Calculated properties

hybrid DFT (HSE06) gives Ni2IrO5 (P-1) a calculated min. direct gap of 0.82 eV and a D_calc of 8.26 g/cm³. r2SCAN+DMFT at 600 K gives Ba2Ti2O5 (P4/mmm) a magnetic-ion share of the DMFT DOS at the gap edge where that share is smaller (0 if gapless or if a wide band sets the gap) of 0.00 %. r2SCAN+rVV10 predicts that Ga₂Sn₂O₃ (Cmm2) has a D_calc of 6.08 g/cm³, a decomposition energy (negative if stable) of 435 meV per atom, a cohesive energy of 4.18 eV/atom and a D(EF) of 0.10 per eV per atom. DFT (r2SCAN) gives Ag₃Cu₄O₈ (C2/m) a D_calc of 6.50 g/cm³, a decomposition energy (negative if stable) of 63 meV per atom, a cohesive energy of 3.58 eV/atom and a D(EF) of 0.41 per eV per atom. DFT (r2SCAN) predicts that ScTiSi (I4/mmm) has a D_calc of 3.66 g/cm³, a decomposition energy (negative if stable) of 22 meV per atom, a cohesive energy of 5.18 eV/atom and a D(EF) of 0.59 per eV per atom. hybrid DFT (HSE06) gives Ca₂SnI₃ (P3m1) a calculated min. direct gap of 1.53 eV and a calculated SOC-corrected band gap of 1.17 eV. DFT (r2SCAN) gives cubic double perovskite Ba₂ZnUO₆ a D_calc of 7.56 g/cm³, a decomposition energy (negative if stable) of 5 meV per atom and a cohesive energy of 5.83 eV/atom. r2SCAN+rVV10 gives TeSO (P1) a decomposition energy (negative if stable) of 63 meV per atom. DFT (r2SCAN) predicts that the ScMn₂GaGe (001) surface (I4mm) has a surface energy σ of 1.45 J/m^2. r2SCAN+rVV10 predicts that Ag₂S₂O₅ (P2₁/m) has a formation enthalpy of -0.87 eV/atom. r2SCAN+rVV10 gives FeIn₂Se₃S (P4₁) a largest atomic magnetic moment of 3.40 μ_B, a net magnetization of 0.00 T and a min(E_non-FM) − EFM of -33 meV per magnetic atom. In the lab, BN (P63mc) shows a density of 3.48 g/cm³ (wurtzite, 300 K). In the lab, BN (hexagonal (layered), P63/mmc) shows a smallest direct gap of 6.42 eV (film, 300 K, photocurrent excitation spectroscopy). HSE06+D3 predicts that wurtzite boron nitride has a calculated min. direct gap of 10.08 eV, a D_calc of 3.58 g/cm³ and a decomposition energy (negative if stable) of 19 meV per atom. r2SCAN+U predicts that CuAuCrO₅ (Pnma) has a formation enthalpy of -1.05 eV/atom. r2SCAN+rVV10 predicts that Ru₂N₂F₃ (C2/c) has a D_calc of 6.19 g/cm³, a cohesive energy of 4.81 eV/atom and a D(EF) of 0.247 per eV per atom. DFT (r2SCAN) predicts that Ni₄AlSi₃ (Pm) has a bulk elastic modulus of 172 GPa. r2SCAN+rVV10 predicts that YZrAsS₅ (P2₁) has a D_calc of 4.20 g/cm³, a decomposition energy (negative if stable) of 97 meV per atom and a cohesive energy of 5.01 eV/atom.